Computed values

According to a calculation of effective masses (r2SCAN on HSE06's structure, without spin-orbit coupling), Zn$_4$Te$_3$Se (R3m) has an electron DOS mass of 0.14 m_e, a hole DOS mass of 1.29 m_e, an average effective mass of holes of 0.58 m_e, a minimum interband spacing to the next-higher band over near-edge electron states of 1.17 eV, an electron effective mass in the lightest direction of 0.14 m_e and a maximum directional electron effective mass of 0.16 m_e.

According to r²SCAN, ScTi$_2$N$_2$(01$\bar{1}$8) (R$\bar{3}$m) has a work function φ of 2.92 eV.

According to the spin-polarised Bethe-Salpeter equation (on G0W0's levels from HSE06), ZnNi9O10 (P-1) has a lowest d–d excitation energy from the Bethe–Salpeter equation of 1.06 eV.

At the r²SCAN level, CaGe$_4$O$_9$ (C2) shows a calculated energy band gap of 3.99 eV.

At the r²SCAN level, RuZn5 (P-62m) shows a ρ$_{calc}$ of 8.66 g/cm³, a decomposition energy ΔE$_d$ (compound minus competing phases) of 123 meV per atom, a cohesive energy (E$_{coh}$) of 2.32 eV/atom and a DOS(E$_F$) of 0.39 per eV per atom.

At the r²SCAN level, Ge$_2$ON$_2$ (Cmc2$_1$) shows a magnetic moment of 0.00 μB/atom.

At the r²SCAN level, Ni$_2$Ge (P6$_3$/mmc) shows a ρ$_{calc}$ of 9.14 g/cm³, a decomposition energy ΔE$_d$ (compound minus competing phases) of 34 meV per atom, a cohesive energy (E$_{coh}$) of 4.61 eV/atom and a DOS(E$_F$) of 0.60 per eV per atom.

At the r²SCAN level, α-cristobalite GaPO$_4$ shows a formation enthalpy of -2.29 eV/atom. Measurements on GaPO4 (trigonal, P3121) find a formation enthalpy of -1413 kJ/mol.

According to r2SCAN+rVV10, ErHSe(11$\bar{2}$0) (P$\bar{6}$m2) has a surface energy of 1.38 J/m2.

According to HSE, Al2Sn2O7 (C2/c) (remark: without LO-TO splitting) has a highest phonon wavenumber at q = 0 (without LO–TO splitting) of 887 1/cm.

According to r2SCAN+rVV10, InAl$_2$As$_3$ (Cc) has a shear modulus of elasticity of 39 GPa and a Young's modulus of elasticity of 98 GPa.

At the r²SCAN level, CaAl$_2$As$_2$ (R$\bar{3}$m) shows a calculated minimum direct energy gap of 1.45 eV.

According to r²SCAN, CoTi2Se4 (C2/m) has a shear modulus of elasticity of 48 GPa and a Young's modulus of elasticity of 117 GPa.

According to HSE06 without spin-orbit coupling, averaged at 300 K, over all directions, CdSiAsP (Cc) (carriers: holes) has a HSE06 mean hole effective mass without spin-orbit coupling of 0.326 m_e.

According to r²SCAN, Sc$_5$OsZn$_4$(10$\bar{1}$7) (R$\bar{3}$m) has a surface energy of 1.59 J/m2.

At the Boltzmann equation in r2SCAN+rVV10 level, chalcopyrite MgSnSb$_2$ shows a lattice thermal conductivity anisotropy ratio κ$_{max}$/κ$_{min}$ at 300 K (BTE, r2SCAN) of 1.01, a lattice thermal conductivity along the least conductive direction at 300 K (BTE, r2SCAN) of 7.88 W/(m K), a r2SCAN+vdW average phonon linewidth-to-frequency ratio at 300 K of 0.9 % and an average κ$_L$ at 300 K (BTE, r2SCAN) of 7.90 W/(m K).

At the r²SCAN level, ZrCu$_2$Zn (Fm$\bar{3}$m) shows an incompressibility of 137 GPa.

At the r²SCAN level, Ba$_2$PtAu(001) (Amm2) shows a surface energy of 0.36 J/m2.

At the r²SCAN level, Zr$_3$Ag (Pm$\bar{3}$m) shows a ρ$_{calc}$ of 7.45 g/cm³, a cohesive energy (E$_{coh}$) of 4.92 eV/atom and a DOS(E$_F$) of 1.555 per eV per atom.

At the r²SCAN level, Hf$_3$BeN(001) (Cmcm) shows a surface energy of 2.33 J/m2.

According to G0W0@PBEsol, L12 Pd$_3$Sn (start: PBEsol) has a G0W0/PBEsol hot-electron lifetime at 2 eV of 13.3 fs, an electron inelastic mean free path at 2 eV (G0W0 on top of PBEsol) of 13.5 nm, a G0W0/PBEsol hot-hole lifetime at 2 eV of 4.2 fs, a PBEsol+G₀W₀ inelastic mean free path (IMFP) of 2 eV holes of 0.9 nm and an electron inelastic mean free path at 5 eV (G0W0 on top of PBEsol) of 2.5 nm.

According to HSE, spinel CdAl$_2$S$_4$ (Fd$\bar{3}$m) has a hole Fermi surface complexity factor (HSE06) of 8.5, a m$_h$* in the lightest direction (HSE06) of 0.97 m_e, a m$_h$* in the heaviest direction (HSE06) of 0.97 m_e, a minimum same-k energy spacing between the topmost valence band and the next near the valence band maximum in HSE06 of 0.00 eV, an assured HSE06 complexity factor for holes of 5.5 and an assured hole density-of-states effective mass (HSE06) of 3.22 m_e.

At the r2SCAN+rVV10 level, Ca3MgSe4 (Pm-3m) shows a ρ$_{calc}$ of 3.89 g/cm³, a decomposition energy ΔE$_d$ (compound minus competing phases) of 45 meV per atom and a cohesive energy (E$_{coh}$) of 4.48 eV/atom.

According to PBEsol, with HSE06's band energies, ilmenite-type NaNbO$_3$ (R$\bar{3}$) has a weighted hole mobility μ(m*$_{DOS}$/m$_e$)^(3/2) of 110 cm² V⁻¹ s⁻¹ and a basal-plane hole mobility (tetragonal, trigonal or hexagonal crystal) of 3 cm² V⁻¹ s⁻¹.

At the r²SCAN level, ZnInAsSe (R3m) shows a shear modulus of elasticity of 28 GPa and a Young's modulus of elasticity of 72 GPa.

According to MPB, on r2SCAN with the gap of HSE06, SrCa2WN4 (Pbca) has a minimum center-to-center spacing of two waveguides at a wavelength of 532 nm of 684 nm.

At the HSE level, PbLa3O6 (C2/c) shows a formation enthalpy of -2.84 eV/atom.

According to r²SCAN, face-centered cubic Pt has a formation enthalpy of 0.00 eV/atom.

At the PBEsol+U+V (U and V by linear response) level, Ni$_{34}$Re$_3$O$_{40}$ (I4/mmm) (element: Re) shows a highest PBEsol+U+V on-site magnetic moment of 1.69 μ_B.

According to r²SCAN, Cu$_2$HgIn$_2$S$_5$ (Cm) has a volume of 22.1 A^3/atom.

According to r2SCAN+U, Fe$_4$(PO$_4$)$_3$ (Cc) has a formation enthalpy of -2.16 eV/atom.

According to vdW-DF-cx, SiS$_2$ (P2$_1$/c) has a volume of 22.6 A^3/atom. In the lab, SiS2 (I-42d) shows a volume of 21.34 Å³/atom (diffraction).